First-principles data

Crystal; Space group; Case; Theory; Remark; Result; experiment
BaRh2GaAs; I4mm; Bi-for-As substitution (BiAs), 1 in 5; r²SCAN+SOC; -; density of states N(E) averaged over approximately EF ± 0.4 eV 0.346 states/eV per atom; -
Mo2Sb3; C2/m; -; MACE-MPA-0 (machine-learned potential); -; formation energy 0.01 eV/atom; -
V3Mo(110) slab; Cmcm; 14.6 Å film; rev-vdW-DF2; -; density of states N(E) averaged over approximately EF ± 0.2 eV 1.298 states/eV per atom; -
In2AlN3(100) slab; I-4m2; 5.1 Å film; LDA; -; calculated energy gap 0.37 eV; -
CoGa5; I4/mcm; neutral Co vacancy, 24-atom cell; PBEsol; -; density of states N(E) averaged over approximately EF ± 0.4 eV 0.364 states/eV per atom; -
lanthanum oxide; R-3c; N-for-O substitution (NO), 1 in 18; HSE06; -; "calculated largest gap near EF 2.243 eV; calculated gap between the highest occupied and lowest unoccupied levels 2.086 eV; total magnetization of the cell 1 μ_B"; undoped La2O3 (P-3m1): band gap 5.4 eV (single crystal, optical absorption edge)
monoclinic germanium dioxide(001) slab; -; 7.0 Å film; LDA; -; ionization potential 8.01 eV; -
arsenic trioxide; C2; nanosheet, 4 layers; LDA; -; hole eff. mass (directional harmonic avg.) 1.010 m_0; -
Pd3NiSi2Ge2; Pm; -; PET-OMat-S (machine-learned potential); -; "transverse sound velocity vt of the polycrystalline aggregate 2.481 km s⁻¹; θD from the mean sound velocity 335.3 K"; -
CrCo5As; P4/mmm; Ni-for-Co substitution (NiCo) (12-fold site), 1 in 20; r2SCAN; doubtful; "lattice constant a 3.632 angstrom; c lattice constant 6.186 angstrom; mean dopant–neighbour distance over the 12 closest atoms 2.492 angstrom; volume change per atom -0.212 %"; -
Li3Nb2VCo3Al3; Cc; -; r2SCAN; doubtful: the gap is so narrow that the bands may be inverted; electron effective mass 2.01 m_0; -
Rb2Ga2As2O; C2/m; -; HSE06; doubtful: it includes the strain energy of another functional's geometry; formation energy -0.92 eV/atom; -
Nb2IrAl3; -; (10-10) film, about 9 Å thick (on the ordered crystal's own axes), with Ga for the outermost Al; HISS; -; density of states N(E) averaged over approximately EF ± 0.2 eV 0.348 states/eV per atom; -
MgMnRhPt; F-43m; -; HSE06; -; calculated energy gap 0.00 eV; -
Pd2Ge; I4/mmm; neutral Ge vacancy (VGe), 24-atom cell, Pd-rich; mBEEF; doubtful: it includes the strain energy of another functional's geometry; defect formation energy 0.69 eV; -
CdZn2S3; Imm2; -; PBEsol; -; "calculated largest gap near EF 1.572 eV; calculated gap between the highest occupied and lowest unoccupied levels 1.572 eV"; -
Sc2IrO6; P4_2/mnm; Yb-for-Sc substitution (YbSc), 1 in 8; r²SCAN+SOC; doubtful: it includes the strain energy of another functional's geometry; ΔE_sub 1.11 eV; -
SrPt2InSb(010) slab; P2_1/m; 6.8 Å film; PBEsol; -; surface formation energy 0.94 J m-2; -
wolframite indium niobate; -; Na-for-In substitution (NaIn), 1 in 4; PET-OMat-S+D3(BJ) (machine-learned potential); -; ΔE_sub 3.76 eV; -
TlCdZrF7; Cmcm; In-for-Cd substitution (InCd), 1 in 4; PET-OMat-S (machine-learned potential); -; ΔE_sub -0.08 eV; -
RbK2SbBr6; R3; Se-for-Br substitution (SeBr) (site 2 of 2), 1 in 18; PBEsol; -; "total magnetization of the cell 1 μ_B; largest local spin magnetic moment μ_spin 0.172 μ_B"; -
Y5Sc4Rh4; I4/m; -; PET-MAD-S 1.6 (machine-learned potential); -; formation energy -0.65 eV/atom; -
digallium pentatelluride; Cmc2_1; -; r²SCAN+rVV10; -; calculated energy gap 0.92 eV; Ga2Te5 (I4/m): smallest direct gap 1.36 eV (film, optical absorption corrected for scattering)
Sc2ZnN(110) slab; Cmcm; 9.3 Å film; HSE06; -; calculated energy gap 0.00 eV; -